DFT results

A-type Lu2O3 (P-3m1); SevenNet-l3i5+D3(BJ) (machine-learned potential); volume per atom 12.4 Å3/atom; vs measured: Lu2O3 (I213): volume 13.94 Å³/atom (diffraction)
TaNb3As2P2 (Pmm2, #25), -3.6% biaxial strain parallel to (001); r2SCAN; volume per atom 16.1 Å3/atom
Ba2LaNbO6 (C2/m, #12), uniaxially strained by +3% along [001]; HSE06@PBE; calculated energy gap 4.93 eV
Mg2GeCo3O6 (P3m1, #156); PBE; total magnetic moment per atom 0.75 Bohr magnetons per atom
InAlSn2O6 (R3, #146); PBEsol; ΔHf -1.82 eV atom⁻¹
PtAgCu2 (P4/mmm, #123); PBEsol; density of electronic states g(E) within roughly 0.2 eV on either side of the Fermi level 0.287 states/eV per atom
CaMnCo10 (P6/mmm, #191); PBE; ΔHf 0.19 eV atom⁻¹
AlGa3O6 (R3, #146); LDA; volume per atom 9.2 Å3/atom
ScTaC2 (R-3m, #166), ε_biax = +1.6% in the (0001) plane, all other strains zero; PBEsol (remark: without LO-TO splitting); highest-frequency Γ mode without LO–TO splitting 691 cm^-1
In2O2Te (I4/mmm), on the lattice of Bi2O2Te; LDA; density of electronic states g(E) within roughly 0.2 eV on either side of the Fermi level 0.478 states/eV per atom
NiAs-type CrSb (P63/mmc); PBEsol (remark: doubtful); average vF 4.867 10⁵ m/s
CdHgS2 (Cm), -0.5% uniaxial strain along [100]; Stillinger-Weber (force field); E(ε) − E(0) 0.175 meV per atom; σ_uniaxial (tensile > 0) -0.435 GPa
MgCuO2 (P3m1, #156), P3m1 chemical order, 38% hetero-pairs; PBEsol; volume per atom 10.9 Å3/atom
ZrTi3Re8 (P3m1, #156); r2SCAN; volume per atom 16.4 Å3/atom
SnHfO4 (P-421m, #113), uniaxially strained by +1.5% along [110]; HSE06@PBE; calculated direct gap Eg,dir 4.340 eV
BiSn (Fm-3m), +1% uniaxial strain along [110]; PBE (remark: doubtful: the k-mesh, or the interpolation on it, may be too coarse); density of electronic states g(E) within roughly 0.2 eV on either side of the Fermi level 0.623 states/eV per atom; average vF 12.51 10⁵ m/s
SiSn (P3m1, #156); MACE-MPA-0 (machine-learned potential); volume per atom 27.3 Å3/atom
CoSe (P63/mmc), at 8 GPa; optB88-vdW; density of electronic states g(E) within roughly 0.2 eV on either side of the Fermi level 0.893 states/eV per atom; average vF 3.202 10⁵ m/s
Sn2Si2CGe3 (R3m, #160); LDA; density of electronic states g(E) within roughly 0.2 eV on either side of the Fermi level 0.147 states/eV per atom
HfSi4C3Ge2 (I-4m2, #119); MACE-MPA-0 (machine-learned potential); stiffness matrix element C44 27.01 GPa; isotropic Poisson ratio (VRH) 0.374; longitudinal sound velocity vl (polycrystalline) 5.368 km s⁻¹; polycrystalline transverse sound velocity 2.404 km s⁻¹; Debye temperature from elastic wave velocities 326.6 K
PtS (P42/mmc, #131), ε_biax = +1.5% in the (100) plane, all other strains zero; PET-OMAD-S (machine-learned potential); lowest ω_opt(Γ) (< 0 if imaginary) 98.04 cm^-1
pyrite-type GeO2, at 3 gigapascals; PBEsol; lowest ω_opt(Γ) (< 0 if imaginary) 179.1 cm^-1
TiHf2VO8 (Pmmm, #47), fixed TiHf2NbO8 cell; LDA; total magnetic moment per atom 0.08 Bohr magnetons per atom
TaNbVN3 (P3m1, #156); PBE; volume per atom 10.2 Å3/atom
rock-salt YAs; MACE-MPA-0 (machine-learned potential); Voigt–Reuss–Hill shear modulus 50.06 GPa; Young's modulus E in the Hill approximation 123.2 GPa; stiffness matrix element C11 171.2 GPa; stiffness matrix element C12 28.74 GPa; stiffness matrix element C44 39.40 GPa; isotropic Poisson ratio (VRH) 0.231
PdCo3 (Pm-3m, #221); WC (remark: doubtful: it includes the strain energy of another functional's geometry); ΔHf 0.07 eV atom⁻¹
Sr2TiSnO6 (Fm-3m, #225), -0.5% biaxial strain parallel to (110); PBE; volumetric mass density 5.623 g/cm^3; mean nearest-neighbour distance 2.144 Å; shortest O nearest-neighbour distance 1.956 Å; d_max from O to its first coordination shell 2.054 Å; (110) out-of-plane strain 0.343 %
TaNbO5 (Pmm2, #25); PBE; d_max from O to its first coordination shell 2.188 Å
L12 Fe3Ga (Pm-3m, #221), uniaxially strained by -2.4% along [001]; WC; density of electronic states g(E) within roughly 0.2 eV on either side of the Fermi level 0.429 states/eV per atom; spin polarization around the Fermi energy -37.40 %; largest single-site spin moment (m_max) 2.427 μ_B; E(ε) − E(0) 0.758 meV per atom; σ_uniaxial (tensile > 0) -1.069 GPa; vs measured: unstrained Fe3Ga (Fm-3m): ordered moment 1.5 μB (for Fe, 298 K, site A)
TiPtSi2 (Pmmm, #47), uniaxially strained by -3.6% along [010]; PBEsol; length of lattice vector a 3.517 Å; lattice parameter b 3.706 Å; c 4.287 Å; volumetric mass density 8.890 g/cm^3; mean nearest-neighbour distance 2.555 Å; shortest Si nearest-neighbour distance 2.555 Å
Mo2Se3Te (P3m1), +1.6% biaxial strain in the (0001) plane; PBEsol; hole conductivity effective mass (directional harmonic mean) 1.050 mₑ
Nb2AsP (Imm2), -0.75% biaxial strain in the (001) plane; PBEsol; density of electronic states g(E) within roughly 0.2 eV on either side of the Fermi level 0.173 states/eV per atom; E(ε) − E(0) 2.054 meV per atom; avg. in-plane stress (+ = tension) -2.613 GPa